Calculated properties

At the DFT (PBEsol) level, AuCrO2 (R-3m) (on the lattice of AgCrO2) shows a net magnetization of 0.75 μ_B/atom.

At the DFT (PBEsol) level, O9 Pb3 Sn2 Zr1 (Pmm2) (remark: without LO-TO splitting) shows a highest phonon wavenumber at q = 0 (without LO–TO splitting) of 721 cm^-1.

According to DFT (PBEsol), Fe6 Ge3 Li1 Sn1 (R3m) ((0001) biaxial strain, ε = -1.6%) has a mean atomic volume of 12.8 Å3/atom.

According to PBE+D3(BJ), As2O3 (P-3m1) has a mean atomic volume of 11.7 Å3/atom. Experimentally, As2O3 (P21/c) has a volume of 15.74 Å³/atom (diffraction).